Computed values

## trigonal Si$_{3}$H [P$\bar{3}$m1], biaxially strained by +2% in the (0001) plane
rev-vdW-DF2 results
length of lattice vector a: 3.930 angstrom
unit cell dimension c: 11.12 angstrom
crystallographic density D$_{x}$: 1.903 g/cm3
nearest-neighbor distance averaged over all atoms: 1.943 angstrom
shortest bond length from Si to its first coordination sphere: 1.505 angstrom
first-shell Si bond distance (max.): 2.398 angstrom

## rhombohedral SnCd$_{5}$ [R32], biaxially strained by +2% in the (0001) plane
DFT-PBEsol results
remark: doubtful
energy relative to the unstrained structure: 2.611 meV atom⁻¹

## Mg2Sb [Fm-3m]
DFT-PBEsol results
DOS near E$_{F}$ (about ±0.2 eV): 0.664 states/eV per atom
mean magnitude of the group velocity on the Fermi surface: 7.729 10⁵ m/s
Drude ħω_p (rms average over x, y and z): 6.435 eV
directionally averaged resistivity–mean free path product: 9.396 10⁻¹⁶ Ω m²

## rhombohedral NbTi$_{4}$N$_{5}$ [R$\bar{3}$m], +1.6% [0001] uniaxial strain
DFT-PBEsol results
calculated bandgap energy: 0.00 eV

## orthorhombic CoRhRuTa [Pmmm]
DFT-r2SCAN results
DOS near E$_{F}$ (about ±0.2 eV): 0.795 states/eV per atom
mean magnitude of the group velocity on the Fermi surface: 4.117 10⁵ m/s

## trigonal AlGa$_{2}$In$_{3}$N$_{6}$ [P3m1]
DFT-PBEsol results
remark: doubtful: the gap is so narrow that the bands may be inverted
directionally averaged hole effective mass (harmonic mean): 0.245 m_0

## monoclinic AlNa$_{3}$P$_{2}$ [C2/c]
DFT-r2SCAN results
shortest bond length from Al to its first coordination sphere: 2.409 angstrom
first-shell Al bond distance (max.): 2.409 angstrom

## Fe3Ni3Se8 [C2/m], -4.5% biaxial strain in the (001) plane
DFT (LDA) results
DOS near E$_{F}$ (about ±0.4 eV): 0.779 states/eV per atom
spin polarisation near the Fermi level: -5.01 %
maximum local spin moment: 0.443 μB
direction-averaged in-plane stress σ$_{ip}$ (positive for tension): -11.42 GPa

## CdHgPBr [Pmm2], at 2 GPa
vdW-DF-cx results
electron band mass: 0.14 m_0

## trigonal ordered Sn$_{0.5}$Ge$_{0.5}$O$_{2}$ [P321], at p = 1 GPa
rigid-ion Morse (force field) results
cell volume per atom: 22.8 Å^3/atom

## tetragonal TeMoSe$_{6}$ [P4/mmm], at p = 5 GPa
revTPSS results
DOS near E$_{F}$ (about ±0.2 eV): 0.651 states/eV per atom

## orthorhombic ordered Sn$_{0.5}$Ge$_{0.5}$TiO$_{4}$ [Pmmm], +1.6% [001] uniaxial strain
DFT-PBEsol results
cell volume per atom: 10.7 Å^3/atom

## monoclinic MoBiCrSb$_{3}$ [Pm], -1.2% [100] uniaxial strain
MACE-MPA-0 (machine-learned potential) results
energy relative to the unstrained structure: 0.821 meV atom⁻¹
uniaxial stress (+ tensile, − compressive): -0.893 GPa

## Cr1 O6 Te1 [Pm], in the unit cell of WCrO6
DFT-PBE results
calculated bandgap energy: 0.45 eV

## cubic ZnLu$_{2}$S$_{4}$ [Fd$\bar{3}$m]
HSE06@PBE results
calculated minimum direct band gap: 1.736 eV
experiment: ZnLu2S4 (olivine type, Pnma): band gap 3.7 eV

## cristobalite-like GeSe2 [I-42d], -2.4% uniaxial strain along [100], other dimensions held
DFT-HSE06 results
calculated bandgap energy: 2.03 eV
experiment: unstrained GeSe2 (amorphous, glass): optical gap 2.24 eV (approximate)

## rhombohedral ordered GaP$_{0.2}$Sb$_{0.8}$ [R3m]
SCAN results
remark: doubtful: it includes the strain energy of another functional's geometry
enthalpy of formation: -0.15 eV per atom

## layered lithium cobalt oxide, -0.5% biaxial strain parallel to (11-20)
DFT-PBEsol results
energy relative to the unstrained structure: 0.526 meV atom⁻¹
direction-averaged in-plane stress σ$_{ip}$ (positive for tension): -1.653 GPa

## cubic perovskite ScLaO3 [Pm-3m]
DFT-r2SCAN results
calculated bandgap energy: 3.27 eV
experiment: ScLaO3 (Pnma): band gap 6.0 eV (onset of optical conductivity)

## trigonal Al$_{2}$W$_{3}$Ti$_{3}$C$_{4}$ [P$\bar{3}$m1], biaxially strained by -2.25% in the (10$\bar{1}$0) plane
optB88-vdW results
DOS near E$_{F}$ (about ±0.4 eV): 0.341 states/eV per atom

## hexagonal Zn$_{10}$CdCa [P6/mmm], +2.4% [11$\bar{2}$0] uniaxial strain
DFT-PBE results
remark: doubtful
energy relative to the unstrained structure: 0.191 meV atom⁻¹

## AlSb [F-43m], -1.5% biaxial strain in the (001) plane
DFT (LDA) results
crystallographic density D$_{x}$: 4.356 g/cm3
nearest-neighbor distance averaged over all atoms: 2.641 angstrom
shortest bond length from Sb to its first coordination sphere: 2.641 angstrom
first-shell Sb bond distance (max.): 2.641 angstrom
strain component in the direction normal to (001): 1.504 %
experiment: unstrained AlSb (F-43m): density 4218 kg/m³ (298 K)

## rhombohedral BiK$_{2}$SbO$_{6}$ [R3], biaxially strained by -4.5% in the (10$\bar{1}$0) plane
DFT-PBE results
calculated bandgap energy: 1.52 eV

## monoclinic TiWHf$_{2}$O$_{8}$ [C2/m], biaxially strained by +1.6% in the (010) plane
DFT-PBE results
energy relative to the unstrained structure: 5.839 meV atom⁻¹
direction-averaged in-plane stress σ$_{ip}$ (positive for tension): 5.292 GPa

## CaMg2As2 [P-3m1]
DFT-PBEsol results
elastic Debye temperature θ$_{D}$: 384.4 K

## ordered W$_{0.5}$Mo$_{0.5}$S$_{2}$, 2D sheet, uniaxial ΔL/L$_{0}$ = +0.75% along the in-plane direction orthogonal to a shortest lattice vector
HSE06@PBE results
electron affinity χ: 3.62 eV

## orthorhombic ordered LiTa$_{0.5}$Nb$_{0.5}$O$_{3}$ [Amm2]
DFT-PBE results
remark: doubtful
electron band mass: 2.75 m_0

## orthorhombic Ni$_{3}$IrRu$_{4}$ [Fmm2]
PET-OMat-S (machine-learned potential) results
lowest zone-center optical phonon frequency (negative if imaginary): 102.9 cm⁻¹

## hexagonal Bi$_{3}$GaSc$_{2}$ [P$\bar{6}$m2]
PET-OMat-S (machine-learned potential) results
second-order elastic constant C$_{44}$: 24.77 GPa
Poisson's ratio (Voigt–Reuss–Hill average): 0.407

## orthorhombic Ta$_{2}$O$_{5}$ [Pmmn], -2.25% biaxial (100) strain at constant perpendicular cell length
DFT-PBE results
nearest-neighbor distance averaged over all atoms: 1.923 angstrom
shortest bond length from Ta to its first coordination sphere: 1.888 angstrom
first-shell Ta bond distance (max.): 2.183 angstrom

## rutile-type ZrO$_{2}$, biaxially strained by -1% in the (001) plane
HSE06@PBE results
calculated minimum direct band gap: 5.636 eV
experiment: unstrained ZrO2 (monoclinic, P21/c): smallest direct gap 5.3 eV (electron energy loss spectroscopy)

## Ba3AsPO8 [R3m]
HSE06@PBE results
calculated minimum direct band gap: 6.615 eV